DFT results

r²SCAN+rVV10 gives RbLu2F7 (C2/m) a calculated energy band gap of 7.26 eV.

r²SCAN+rVV10 gives Os3Si4As3 (Im-3m) a mean atomic volume of 15.5 Å³/atom.

DFT (r2SCAN) predicts that KLiGeF6 (F-43m) has a mean atomic volume of 13.0 Å³/atom.

DD-r²SCANH with spin-orbit coupling gives KAuTe2 (P4/mbm) a calculated energy band gap of 1.08 eV.

DFT (r2SCAN) gives Ba3Ca3Sb4 (Pmc21) a ΔE_f of -1.19 eV atom⁻¹.

DFT (r2SCAN) gives LaLuSe2 (R-3m) a ΔE_f of -2.03 eV atom⁻¹.

r²SCAN+rVV10 predicts that K3Lu3Pt2S10 (Cm) has a net magnetic moment μ of 0.00 μ_B/atom.

DFT (r2SCAN) gives Li3WO3F3 (Cm) a ΔE_f of -2.79 eV atom⁻¹.

DFT (r2SCAN) gives KRh2O4 (Pm) a mean atomic volume of 14.4 Å³/atom.

r²SCAN+U gives K2MoCl6 (Fm-3m) a net magnetic moment μ of 0.00 μ_B/atom.

DFT (r2SCAN) predicts that Na2PO3 (P-31m) has a ΔE_f of -2.31 eV atom⁻¹.

DD-r²SCANH with spin-orbit coupling gives BaAgAs (P63/mmc) a calculated energy band gap of 0.75 eV.

r²SCAN0 predicts that Rb2MgBeF6 (Fm-3m) has a ΔE_f of -3.34 eV atom⁻¹.

DFT (r2SCAN) gives CrB-type YbSi a net magnetic moment μ of 0.00 μ_B/atom.

DFT (r2SCAN) predicts that LuFeBe4 (P-6m2) (no spin) has a theoretical density of 6.42 g/cm³, a cohesive energy of the solid of 4.04 eV atom⁻¹ and a total DOS at the Fermi energy of 0.66 per eV per atom.

DFT (r2SCAN) predicts that SrCo2H6 (Fd-3m) has a mean atomic volume of 8.0 Å³/atom.

DFT (r2SCAN) gives Al(CO3)F (P-6) a net magnetic moment μ of 0.00 μ_B/atom.

PBE0 predicts that CsNbF6 (R-3) has a mean atomic volume of 20.2 Å³/atom. Measurements on it find a volume of 18.22 Å³/atom (diffraction).

DFT (r2SCAN) predicts that Fe2In2Cr7S16 (Pm) has a theoretical density of 3.90 g/cm³, an energy above the convex hull of competing phases of 4 meV/atom and a cohesive energy of the solid of 4.09 eV atom⁻¹.

DFT (r2SCAN) gives SiHS (R-3) a ΔE_f of -0.35 eV atom⁻¹.

r²SCAN+rVV10 gives LuCuS2 (Pnma) a net magnetic moment μ of 0.00 μ_B/atom.

r²SCAN+rVV10 predicts that Tl2HgO2 (C2/m) has an energy above the convex hull of competing phases of 33 meV/atom.

r²SCAN+U fit to orders gives CoMnCrO4 (C2/c) (transition: Curie) a θ_CW (fit to energies of magnetic configurations) of -253 K.

r²SCAN+rVV10 predicts that CuHg2AsSe4 (Cm) has a ΔE_f of -0.14 eV atom⁻¹.